DFT results

Within PBE+U, SrGd2Al2O7 (space group I4/mmm) is found to have a largest local spin magnetic moment μ_spin of 6.840 Bohr magnetons.
Within hybrid DFT (HSE06), ilmenite-type MnSnO3 ((0001)-plane biaxial strain: +1.5%) is found to have a net magnetization of 0.00 μB per atom.
Ni4BC (space group I422) was studied in DFT (LDA), where its average DOS within approximately ±0.2 eV of the Fermi level equals 0.547 states/eV per atom.
ordered Zr0.25Ti0.75O2 (space group C222) (sheared by +3.6% between the [100] and [010] axes) was studied in DFT-PBE (remark: doubtful: the cells may differ in a second way, such as a distortion that only some of them made, so their differences needn't come from the stated change), where its directionally averaged hole effective mass (harmonic mean) equals 2.662 mₑ, its ΔE vs. the undeformed cell equals 1.770 meV/atom and its shear stress component equals 1.402 GPa.
Within DFT-PBE, InS (space group P63/mmc) (remark: doubtful: it includes the strain energy of another functional's geometry) is found to have a structural energy difference relative to the Pnnm form of 142.8 meV/atom.
Within DFT-PBEsol, cubic RbPbI3 (space group Pm-3m) is found to have a C44 of 2.90 GPa, a Hill-averaged Poisson ratio of 0.322, a longitudinal wave velocity of the polycrystalline aggregate of 2.414 km s⁻¹, a S-wave velocity of the polycrystalline material of 1.237 km s⁻¹ and a Debye characteristic temperature from elastic data of 112.8 K.
Within DFT (LDA), TiS2 (space group P63/mmc) (-1.5% strain along [0001], no Poisson relaxation) is found to have a calculated energy band gap of 0.00 eV. In the lab, unstrained TiS2 (C6 (CdI2 type), P-3m1) shows an optical gap of 0.7 eV (298 K, near-stoichiometric, slightly Ti-rich).
ordered Rb0.5Li0.5TaO3 (space group R32) (P = 20 GPa) was studied in GLLB-SC, where its directionally averaged hole effective mass (harmonic mean) equals 1.524 mₑ.
ordered Hf0.5Zr0.5S2 (space group P21/m) was studied in hybrid DFT (HSE06), where its calculated Eg (direct) equals 1.813 eV.
Within PET-OMat-S (machine-learned potential), ZnMn3Te4 (space group P-3m1) is found to have an incompressibility of 39 GPa.
Ru2FePb (space group Fm-3m) was studied in DFT-PBEsol, where its average volume per atom equals 15.2 Å3/atom.
Within WC, a nanosheet of Sb2SeTe2 (biaxial strain ε∥ = +1.6%) (remark: doubtful) is found to have an E_vac − E_VBM of 5.06 eV.
Within DFT (LDA), Ta3Nb4N7 (space group C2/m) (P = 6 GPa) is found to have an average volume per atom of 10.2 Å3/atom.
Within DFT-PBE, TiVGeSi3 (space group C2) (-3.6% uniaxial strain parallel to [100]) is found to have a maximum distance from Ti to its first-shell neighbors of 2.828 Å and a mean transverse normal strain of 0.644 %.
LaYGa2O6 (space group P4/mmm) was studied in DFT-PBE, where its formation energy equals -2.52 eV per atom.
SnSi5 (space group P21/m) ((001)-plane biaxial strain: -1%) was studied in PET-MAD-S 1.6 (machine-learned potential), where its average volume per atom equals 22.0 Å3/atom.
MgPt2In3 (space group R3m) was studied in WC, where its average DOS within approximately ±0.2 eV of the Fermi level equals 0.424 states/eV per atom.
CoMgTi4O8 (space group F-43m) was studied in HSE03 (remark: doubtful), where its calculated energy band gap equals 0.00 eV.
Within rSCAN, SnSi7 (space group P-43m) is found to have a calculated energy band gap of 0.39 eV.
CsHgSbSe3 (space group Cmc21) ((100)-plane biaxial strain: -2%) was studied in DFT (LDA), where its conduction-band effective mass equals 0.19 mₑ.
Gd2TiN3 (space group Immm) ((100)-plane biaxial strain: -2%) was studied in DFT-PBEsol, where its maximum distance from Ti to its first-shell neighbors equals 2.311 Å and its εzz (z normal to the (100) plane) equals 1.290 %.
Within SevenNet-l3i5+D3(BJ) (machine-learned potential), rhombohedral BaTiO3 is found to have an average volume per atom of 13.1 Å3/atom. As measured, it has a volume of 12.84 Å³/atom (diffraction).
Within PET-OMat-S (machine-learned potential), ordered W0.75Mo0.25O3 (space group I4mm) is found to have an average volume per atom of 14.3 Å3/atom.
Within SevenNet-l3i5 (machine-learned potential), CsRbLi4Cl6 (space group C2/m) ((001)-plane biaxial strain: -1%) is found to have a ΔE vs. the undeformed cell of 0.709 meV/atom and an average in-plane stress (tensile positive) of -0.470 GPa.
Sn2BiTaO6 (space group Pmm2) was studied in rVV10, where its ρ equals 7.069 g/cm3, its ⟨dNN⟩ equals 2.081 Å, its cell parameter a equals 3.924 Å, its unit-cell parameter b equals 8.026 Å, its cell length c equals 5.395 Å and its average Sn-site bond length (6 nearest neighbors) equals 2.579 Å.
GeBi3SbTe7 (space group P3m1) ((0001)-plane biaxial strain: -3%) was studied in HSE06@PBE, where its calculated energy band gap equals 0.46 eV.
cubic double perovskite MgSr2TeO6 (space group Fm-3m) was studied in hybrid DFT (HSE06), where its calculated energy band gap equals 4.49 eV.
Within DFT (LDA), wurtzite AlN (-1.5% (0001) biaxial strain, out-of-plane dimension fixed) is found to have a calculated energy band gap of 4.41 eV. In experiments on unstrained AlN (wurtzite, P63mc), the band gap is 6.1 eV (single crystal, 1.7 K, optical reflectance plus estimated exciton binding energy).
K4PBr (space group R-3m) (on the lattice of K4PCl) was studied in DFT-PBEsol, where its G_VRH equals 6.51 GPa, its VRH Young's modulus equals 16.88 GPa, its C11 equals 27.30 GPa, its C12 equals 11.10 GPa, its C13 equals 9.47 GPa and its C33 equals 15.34 GPa.
Within DFT-PBEsol, ordered Zr0.5Ti0.5Si (space group Pmmn) (P = 12 GPa) is found to have a maximum distance from Zr to its first-shell neighbors of 2.952 Å and a (V − V0)/V0 of -7.663 %.
B11 ZrAg was studied in MACE-MPA-0 (machine-learned potential) (remark: doubtful: it relaxed to a cell whose proportions differ from the given one's by over 8%), where its average volume per atom equals 20.1 Å3/atom. In experiments on ZrAg (P4/nmm), the volume is 19.85 Å³/atom (diffraction).
Within SCAN, In2Al4Sb3As3 (space group Cm) (remark: doubtful: it includes the strain energy of another functional's geometry) is found to have a formation energy of -0.33 eV per atom.